[PBE] ordered Ga0.5Al0.5As in P3m1: lattice constant a = 4.049 Å, lattice constant c = 6.661 Å, density = 4.330 g/cm³, mean distance to the nearest neighbour = 2.482 Å
[r2SCAN] WC-type vanadium(III) nitride in P-6m2 (remark: doubtful): density of states within about 0.2 eV of the Fermi level = 0.122 states/eV per atom
[PBE] In3AlP4 in Cm, -0.8% uniaxial strain along [001]: calculated smallest direct gap = 1.000 eV [experiment: In3AlP4 (alloy, P63mc): band gap 2.05 eV (nanostructure, 300 K, cathodoluminescence)]
[PBE0] B8N6PAs in Pmm2 (remark: doubtful: the step to a band edge, which was taken from another method's bands, may not hold here): calculated smallest direct gap = 1.811 eV
[PBEsol] In2BiSbSe3Te3, sheet: mean distance to the nearest neighbour = 2.771 Å, height between the outermost atoms = 7.240 Å, lattice constant a = 4.148 Å, lattice constant b = 7.181 Å, mean distance from the In site to its first shell of neighbours = 2.891 Å
[PBE] LaScO3 (lanthanum scandium oxide) in I4/mcm: hole mass (harmonic mean over directions) = 0.804 m_e
[r2SCAN] MgSiO3 (magnesium metasilicate) in Cm: mean distance from the Mg site to its first shell of neighbours = 1.935 Å
[rVV10] BaNi2PAs in P4mm, alternating spin-up and spin-down (001) planes: net magnetic moment = 0.00 μB per atom
[r2SCAN] Sr2TiNbO6 in P4/mmm, -3% isotropic strain within the (001) plane: density of states within about 0.2 eV of the Fermi level = 0.205 states/eV per atom, energy relative to the unstrained cell = 31.73 meV/atom, mean in-plane stress, positive in tension = -14.50 GPa
[PBE] GaInO3 in C2/m, 6 GPa: volume = 11.7 Å³ per atom [experiment: GaInO3 (P63/mmc) at ambient pressure: volume 11.42 Å³/atom (diffraction)]
[PBEsol] VSnS4 in Cmmm: longest distance from S to its first shell of neighbours = 2.881 Å
[PBEsol] VS2 (vanadium(IV) sulfide), sheet, constrained to the VSe2 lattice: spin polarisation near the Fermi level = 2.00 %
[EAM (force field)] CoPt3Ni2 in C2/m, -1.5% isotropic strain within the (001) plane: volume = 12.6 Å³ per atom
[PET-OMat-S (machine-learned potential)] CaCN2 (calcium carbodiimide) in R-3m, [11-20] axis strained uniaxially by +1.2%: energy relative to the unstrained cell = 0.505 meV/atom, uniaxial stress, positive in tension = 0.906 GPa
[PBEsol] MgCdSSe in R3m, -1.2% uniaxial strain along [0001]: lattice constant a = 4.179 Å, lattice constant c = 20.03 Å, density = 4.074 g/cm³, mean distance to the nearest neighbour = 2.488 Å, shortest distance from S to its first shell of neighbours = 2.431 Å, longest distance from S to its first shell of neighbours = 2.540 Å
[WC] ordered Hf0.5Zr0.5O2 in P-4m2, +3% isotropic strain within the (100) plane: volume = 11.5 Å³ per atom
[PBEsol] CuCd4As3 in P-6m2: density of states within about 0.2 eV of the Fermi level = 0.325 states/eV per atom
[LDA] Ba2ZrPbO6 in P4/mmm: static dielectric constant = 41.5
[r2SCAN] Ru5Rh in C2/m, +2.4% isotropic strain within the (001) plane: volume = 14.1 Å³ per atom
[r²SCAN+rVV10] HfZr2In in Fm-3m (remark: doubtful: it includes the strain energy of another functional's geometry): formation energy = -0.08 eV per atom
[PBEsol] TiSe2 (titanium(IV) selenide), sheet, constrained to the TaSe2 lattice: mean distance to the nearest neighbour = 2.529 Å, height between the outermost atoms = 3.135 Å, mean distance from the Ti site to its 6 nearest neighbours = 2.529 Å
[CHGNet 0.3.0 (machine-learned potential)] cubic Laves phase lanthanum dialuminide in Fd-3m: bulk modulus = 63 GPa [experiment: bulk modulus 69 GPa]
[MACE-MPA-0 (machine-learned potential)] WO3 (tungstia) in P-421m, +1.5% [110] uniaxial strain, lateral dimensions fixed (remark: without LO-TO splitting): highest zone-center phonon frequency = 960 cm⁻¹
[PBE] SrAl2TiO6 in P4/mmm: hole mass (harmonic mean over directions) = 0.633 m_e
[PET-OMat-S (machine-learned potential)] PbHgSeTe in R3m: volume = 30.0 Å³ per atom
[PET-OMat-S (machine-learned potential)] RbKS3 in Cmc21, +3% [001] uniaxial strain, lateral dimensions fixed: energy relative to the unstrained cell = 1.386 meV/atom, uniaxial stress, positive in tension = 0.456 GPa
[PBEsol] Sn2HfRuO6 in P4/mmm, 8 GPa: volume = 12.3 Å³ per atom
[WC] ordered CuAl0.5Ga0.5O2 in P-3m1, -3% isotropic strain within the (0001) plane: mean electron effective mass = 0.52 electron masses
[PET-OMat-S (machine-learned potential)] NiFe in C2/m, +0.75% isotropic strain within the (100) plane: volume = 11.4 Å³ per atom [experiment: unstrained NiFe (P4/mmm): volume 11.49 Å³/atom (diffraction)]
[PBEsol+SOC] YN (yttrium(III) nitride) in Fm-3m, constrained to the ScN lattice: calculated band gap = 0.00 eV
[r²SCAN+rVV10] B13C2 in R-3m, +1.5% isotropic strain within the (10-10) plane: density of states within about 0.4 eV of the Fermi level = 0.205 states/eV per atom
[r2SCAN] WHfSi2 in P-6m2: lowest optical phonon at the zone centre (negative if imaginary) = 113.6 cm⁻¹